First-principles data

formula & symmetry & method & remark & formation energy [eV/atom] & experiment \\
\hline
CaHgGe & P6$_{3}$/mmc & MS1 & doubtful: it includes the strain energy of another functional's geometry & -0.55 & - \\
In2GeTe & I-42d & vdW-DF2 & doubtful: it includes the strain energy of another functional's geometry & -0.11 & - \\
Ti$_{3}$RuPt$_{2}$Si$_{3}$ & P3m1 & MACE-MPA-0 (machine-learned potential) & - & -0.49 & - \\
Cs$_{2}$TiF$_{2}$Cl$_{4}$ & C2/m & PET-MAD-S 1.6 (machine-learned potential) & - & -2.63 & - \\
Mg$_{2}$CuAlS$_{4}$ & I$\bar{4}$2m & SCAN & doubtful: it includes the strain energy of another functional's geometry & -1.33 & - \\
BaHfPb$_{2}$O$_{6}$ & F$\bar{4}$3m & r2SCAN+rVV10 & - & -2.38 & - \\
Ba$_{2}$Pt$_{2}$Pd$_{2}$As$_{3}$ & I$\bar{4}$m2 & OFR2 & - & -0.85 & - \\
C$_{10}$H$_{4}$Cl$_{2}$N$_{4}$Se$_{4}$ & P2$_{1}$/c & r2SCAN+D3(BJ) & - & 0.12 & - \\
Pb$_{3}$HfMn$_{2}$O$_{9}$ & P$\bar{3}$m1 & DFT-PBEsol & - & -1.90 & - \\
PuGa$_{2}$ & P6/mmm & rMS-RPBEl & - & -0.53 & formation enthalpy = -189.9 kJ/mol, or -0.6562 eV/atom (solution calorimetry) \\
calcium indium sulfide & R3m & r2SCAN+D3(BJ) & - & -1.11 & - \\
Mo$_{2}$NiCo & P4/mmm & RPA@r2SCAN & doubtful & 0.06 & - \\
Ta$_{6}$Pt$_{7}$ & R$\bar{3}$m & AM05 & doubtful: it includes the strain energy of another functional's geometry & -0.46 & - \\
Li$_{2}$MgCl$_{4}$ & Cmmm & AM05 & - & -1.92 & - \\
Pt3PdNi4 & P4mm & DFT-r2SCAN & - & -0.08 & - \\
RuInS$_{4}$ & P2$_{1}$/c & DFT (LDA) & doubtful: it includes the strain energy of another functional's geometry & -0.47 & - \\
RhNi$_{3}$Ag$_{4}$ & R3m & PET-OMat-S (machine-learned potential) & - & 0.23 & - \\
Cu$_{2}$HgIn$_{2}$Se$_{5}$ & Cm & MACE-MPA-0+D3(BJ) (machine-learned potential) & - & -0.36 & - \\
In$_{3}$Sn$_{4}$ & C2/m & DFT-PBEsol & - & 0.07 & - \\
AgC$_{4}$P$_{3}$ & Ima2 & rev-vdW-DF2 & - & 0.91 & - \\
ordered In$_{0.75}$Ga$_{0.25}$As & R$\bar{3}$m & MACE-MPA-0 (machine-learned potential) & - & -0.04 & - \\
Ru$_{5}$Ga$_{3}$ & Cmmm & MACE-MPA-0 (machine-learned potential) & - & -0.10 & - \\
InSb$_{4}$S$_{7}$ & P$\bar{3}$m1 & r2SCAN+rVV10 & - & -0.34 & - \\
Li$_{2}$CdIn & F$\bar{4}$3m & DFT-r2SCAN & - & -0.36 & - \\